Formula  Space group  Case  Theory  Remark  Result  measured
full-Heusler Ga$_2$RhLi  -  Fe$_{Rh}$ defect, 1 out of 8  DFT (r2SCAN)  -  unit-cell edge length a 5.999 Å; average of the 8 shortest interatomic distances from the doping site 2.555 Å; lattice volume change on a per-atom basis -0.409 %  -
alpha-Sb$_2$Te$_3$  -  -  r2SCAN+rVV10  -  unit-cell edge length a 4.286 Å; unit-cell edge length c 30.93 Å  a = 4.25 Å
Cu$_3$Ni  P4/mmm, no. 123  Li$_{Cu}$ defect (next to 8 Cu and 4 Ni), 1 out of 24  DFT (r2SCAN)  -  unit-cell edge length a 2.511 Å; unit-cell edge length c 7.061 Å; average of the 12 shortest interatomic distances from the doping site 2.512 Å; lattice volume change on a per-atom basis -0.007 %  -
Al$_3$Ga$_4$CuLa$_2$  C222, no. 21  In$_{Al}$ defect (5-fold site), 1 out of 9  DFT (r2SCAN)  -  unit-cell edge length a 6.159 Å; unit-cell edge length b 6.161 Å; unit-cell edge length c 10.64 Å; average of the 5 shortest interatomic distances from the doping site 2.706 Å; lattice volume change on a per-atom basis 1.381 %  -
Pd$_6$PtRh  P4/mmm, no. 123  Ag$_{Pd}$ defect (next to 8 Pd, 2 Pt and 2 Rh), 1 out of 24  DFT-PBEsol  -  unit-cell edge length a 3.871 Å; unit-cell edge length c 7.748 Å; average of the 12 shortest interatomic distances from the doping site 2.752 Å; lattice volume change on a per-atom basis 0.407 %  -
CsBeBr3  C2/m  Te substituting for Br (5-fold site), 1 in 24  hybrid DFT (HSE06)  -  unit-cell edge length a 12.23 Å; unit-cell edge length b 9.593 Å; unit-cell edge length c 6.157 Å; d$_{avg}$ (doped site to nearest atom) 2.395 Å; lattice volume change on a per-atom basis 1.559 %  -
Pt$_3$RuY$_4$  P4/mmm, no. 123  Hf$_{Y}$ defect (14-fold site), 1 out of 16  DFT (r2SCAN)  -  unit-cell edge length a 3.432 Å; unit-cell edge length c 13.94 Å; average of the 14 shortest interatomic distances from the doping site 3.102 Å; lattice volume change on a per-atom basis -0.805 %  -
Cs2TiBr5I  I4mm  -  DFT (r2SCAN)  -  unit-cell edge length a 7.813 Å; unit-cell edge length c 10.89 Å  -
Hf2TiS4Se2  -  sheet  DFT (r2SCAN)  -  unit-cell edge length a 3.620 Å; unit-cell edge length b 18.78 Å; vertical distance between the top and bottom atoms 3.114 Å  -
SbAs$_3$Te$_6$  P2$_1$/m, no. 11  S$_{Sb}$ defect, 1 out of 4  r2SCAN+D3(BJ)  -  unit-cell edge length a 12.06 Å; unit-cell edge length b 4.062 Å; unit-cell edge length c 13.26 Å; average of the 3 shortest interatomic distances from the doping site 2.642 Å; lattice volume change on a per-atom basis -0.550 %  -
Ca2HgSn  Fm-3m  -  DFT (r2SCAN)  -  unit-cell edge length a 7.648 Å  -
Mn$_3$Cu$_9$La$_2$P$_7$  P-6, no. 174  Te$_{P}$ defect (next to 3 Cu and 6 Mn), 1 out of 14  DFT (r2SCAN)  not the ground state  unit-cell edge length a 9.704 Å; unit-cell edge length c 3.928 Å; average of the 9 shortest interatomic distances from the doping site 2.802 Å; lattice volume change on a per-atom basis 2.564 %  -
OsRb$_2$F$_6$  P-3m1, no. 164  -  DFT (r2SCAN)  -  unit-cell edge length a 5.969 Å; unit-cell edge length c 4.757 Å  -
Hf$_4$Y$_3$LaO$_{14}$  R-3m, no. 166  -  DFT (r2SCAN)  -  unit-cell edge length a 7.439 Å; unit-cell edge length c 18.20 Å; density ρ 7.674 g/cm³; avg. NN distance r$_{NN}$ 2.119 Å; average bond length from Hf to its 6 closest atoms 2.064 Å  -
Ga$_2$Ce  P6/mmm, no. 191  -  DFT-PBEsol  -  unit-cell edge length a 4.222 Å; unit-cell edge length c 4.121 Å  a = 4.298, c = 4.334 Å (powder, X-ray diffraction)
Pb$_8$Se$_3$Te$_5$  P-4m2, no. 115  Al$_{Pb}$ defect (site 1 of 4), 1 out of 16  DFT (r2SCAN)  -  unit-cell edge length a 6.379 Å; unit-cell edge length c 12.75 Å; average of the 6 shortest interatomic distances from the doping site 2.902 Å; lattice volume change on a per-atom basis -1.565 %  -